Simulation summary

Q: What does DFT (r2SCAN) give for Ti$_{4}$W (#87)?
A: The D(E) averaged from about 0.2 eV below to about 0.2 eV above E$_{F}$ is 1.520 states/eV per atom.

Q: What does DFT (r2SCAN) give for Na$_{4}$Au$_{2}$PAs (#38)?
A: The ΔE$_{f}$ is -0.58 eV per atom.

Task: estimate the WC result for Si5Sn (I-4m2) (remark: doubtful: it includes the strain energy of another functional's geometry).
Answer: ΔE$_{f}$ 0.09 eV per atom

Task: estimate the PET-OMat-S (machine-learned potential) result for ScIrSi$_{3}$ (#107).
Answer: lowest zone-center optical phonon frequency (negative if imaginary) 107.7 cm^-1

Q: What does hybrid DFT (HSE06) give for Ni$_{3}$C (#167) (remark: without LO-TO splitting)?
A: The top zone-centre optical mode is 699 cm^-1.

Task: estimate the DFT (LDA) result for CoZnI$_{3}$Br (#1).
Answer: largest local spin magnetic moment μ$_{spin}$ 2.239 Bohr magnetons

Q: What does OFR2 give for ScMg$_{2}$Sb (#123)?
A: The ΔE$_{f}$ is -0.39 eV per atom.

Task: estimate the DFT (LDA) result for CdRh$_{2}$In (#225).
Answer: ΔE$_{f}$ -0.33 eV per atom

Task: estimate the DFT (PBEsol) result for Ti$_{3}$WAl$_{2}$ (#123).
Answer: D(E) averaged from about 0.4 eV below to about 0.4 eV above E$_{F}$ 0.729 states/eV per atom

Q: What does MS2 give for β-cristobalite SiO$_{2}$ (#122) ((001) biaxial strain, ε = -0.8%)?
A: The calculated smallest valence-to-conduction band gap at the same k-point is 6.267 eV.
In experiments on unstrained SiO2 (P42/mnm), the optical gap is 8.75 eV (single crystal, 290 K, optical absorption threshold).

Q: What does SevenNet-0 (machine-learned potential) give for Ca2TlIO6 (R3)?
A: The cell volume per atom is 15.9 Å^3/atom.

Task: estimate the N12 result for Na$_{2}$TlInBr$_{4}$ (#10) (-1.5% [100] uniaxial strain).
Answer: cell volume per atom 31.2 Å^3/atom

Q: What does DFT (PBEsol) give for Cd5ZnTe2S2Se2 (Cm)?
A: The cell volume per atom is 27.7 Å^3/atom.

Task: estimate the DFT (LDA) result for Ni$_{4}$Zn$_{3}$Al (#139).
Answer: D(E) averaged from about 0.2 eV below to about 0.2 eV above E$_{F}$ 0.349 states/eV per atom

Q: What does DFT (r2SCAN) give for NiPd$_{3}$Si$_{8}$ (#221)?
A: The cell parameter a is 5.679 Å, the crystallographic density D$_{x}$ is 5.465 g/cc and the nearest-neighbor distance averaged over all atoms is 2.397 Å.

Q: What does r2SCAN+D3(BJ) give for Sc3AuO6 (P-1)?
A: The ε$_{∞}$ (isotropic average) is 5.337 and the zero-frequency electronic refractive index (directional average) is 2.310.